Sr2Cu3O5 (Immm, #71)
functional: BEEF-vdW
average DOS within approximately ±0.2 eV of the Fermi level: 0.462 states/eV per atom

Ru4PtGa5 (P4/mmm)
functional: PET-MAD-S 1.6 (machine-learned potential)
c44: 72.02 GPa
VRH Poisson's ratio: 0.328
speed of sound (longitudinal, polycrystalline): 4.969 km s⁻¹
transverse elastic wave velocity in the polycrystal: 2.515 km s⁻¹
Debye temperature from elastic wave velocities: 350.8 K

BiAlB2O6 (C2), +3.38% shear strain between [100] and [010]
functional: GLLB-SC
remark: doubtful
directional harmonic mean hole mass ⟨1/mh*⟩⁻¹: 2.524 m₀

LiAlS2 (I-42d, #122)
functional: DFT-PBEsol
calculated VBM–CBM gap: 3.38 eV

10H-ZnS (P63mc)
functional: DFT (r2SCAN)
volume: 19.5 Å³/atom
experiment: volume = 19.76 Å³/atom (10-layer polytype, diffraction)

ordered ZnSe0.2Te0.8 (I-4m2, #119)
functional: SevenNet-l3i5 (machine-learned potential)
ΔHf: -0.52 eV per atom

Co2Ni3Pt3Al4 (Pm, #6), under 5 GPa
functional: DFT-PBEsol
calculated VBM–CBM gap: 0.00 eV

Ru2NiPtSi2 (P4/mmm, #123)
functional: rMS-RPBEl
ΔHf: -0.34 eV per atom

BiSb3SeTe5, freestanding sheet, uniaxial ΔL/L0 = +2% along the in-plane direction orthogonal to a shortest lattice vector
functional: DFT (LDA)
remark: doubtful
electron affinity (EA): 4.76 eV

Zr8CoNiGa2 (P422, #89)
functional: DFT (r2SCAN)
crystallographic density Dx: 7.031 g/cm3
average nearest-neighbor distance: 2.716 Å
unit-cell edge length a: 6.587 Å
cell length c: 5.371 Å
mean bond length between the Co site and its 10 nearest neighbours: 2.722 Å

ScAlCl6, freestanding sheet
functional: hybrid DFT (HSE06)
ionisation energy: 8.99 eV

BaLa2O4 (Fd-3m, #227)
functional: DFT (r2SCAN)
directional harmonic mean hole mass ⟨1/mh*⟩⁻¹: 1.340 m₀

Ag2HgSnS3Se (Cm, #8)
functional: DFT (r2SCAN)
calculated VBM–CBM gap: 0.18 eV

scheelite ZrGeO4, +2.25% shear deformation between [100] and [001]
functional: TASK
calculated VBM–CBM gap: 5.35 eV

CdHg2S2Se (R3m, #160)
functional: DFT (r2SCAN)
c44: 12.10 GPa
VRH Poisson's ratio: 0.379
speed of sound (longitudinal, polycrystalline): 3.342 km s⁻¹
transverse elastic wave velocity in the polycrystal: 1.475 km s⁻¹
Debye temperature from elastic wave velocities: 165.1 K

In2TaNbO8 (P2, #3)
functional: hybrid DFT (HSE06)
calculated Eg (direct): 5.150 eV

K4CdCl6 (R-3c), -3% biaxial strain in the (0001) plane
functional: DFT (r2SCAN)
calculated Eg (direct): 4.847 eV

Zr4PtGa (I422)
functional: DFT (LDA)
remark: doubtful: it includes the strain energy of another functional's geometry
ΔHf: -0.62 eV per atom

Cd3Zn4Te7 (Cm, #8)
functional: hybrid DFT (HSE06)
calculated Eg (direct): 1.813 eV
G_Hill: 19.54 GPa
Hill-averaged Young's modulus: 51.02 GPa
VRH Poisson's ratio: 0.305
speed of sound (longitudinal, polycrystalline): 3.529 km s⁻¹
transverse elastic wave velocity in the polycrystal: 1.867 km s⁻¹

CoRh4Ni2Cu (P4mm, #99)
functional: hybrid DFT (HSE06)
calculated VBM–CBM gap: 0.00 eV

C4HClN2S2 (P21/c, #14)
functional: rVV10
remark: without LO-TO splitting
highest-frequency Γ mode without LO–TO splitting: 3081 cm⁻¹

Ba2RuFeS6 (Fm-3m, #225)
functional: TASK
net magnetization: 0.78 Bohr magnetons per atom

VRu3O8 (C2/m), at 5 GPa
functional: GFN1-xTB (tight binding)
volume: 9.8 Å³/atom

Co3Pd5 (P4/mmm), -1.5% biaxial strain in the (001) plane
functional: DFT-PBEsol
net magnetization: 0.92 Bohr magnetons per atom

Cs2KVBr6 (Fm-3m, #225)
functional: MS2
remark: doubtful: the average over energy may be far from the value at the Fermi level itself, and can even change the other way
average DOS within approximately ±0.2 eV of the Fermi level: 0.785 states/eV per atom

NpSn3 (P4/mmm, #123)
functional: DFT-PBEsol
unit-cell edge length a: 4.586 Å
cell length c: 4.534 Å
crystallographic density Dx: 10.33 g/cm3
average nearest-neighbor distance: 3.224 Å

NbNi2 (I4/mmm, #139)
functional: DFT (r2SCAN)
compression modulus: 217 GPa

VFe2Pt2 (C2/m, #12), +1% uniaxial deformation along [010]
functional: PBEsol+DMFT
calculated VBM–CBM gap: 0.00 eV

ordered AlAs0.75Sb0.25 (R3m, #160), -2% uniaxial deformation along [0001]
functional: N12
directional harmonic mean hole mass ⟨1/mh*⟩⁻¹: 0.262 m₀
E(ε) − E(0): 3.721 meV/atom
uniaxial stress (tension positive): -2.446 GPa

Hf3PtSe8 (P-1, #2), P-1 ordering
functional: DFT (LDA)
remark: doubtful: it includes the strain energy of another functional's geometry
total-energy difference E − E(ordered C2/m): 25.95 meV/atom

Li2YAsO4 (P2/m, #10)
functional: DFT (r2SCAN)
ΔHf: -2.20 eV per atom

ordered Ta0.25Nb0.75P2 (P1, #1)
functional: GAM
remark: doubtful: it relaxed to a cell whose proportions differ from the given one's by over 8%
ΔHf: -0.38 eV per atom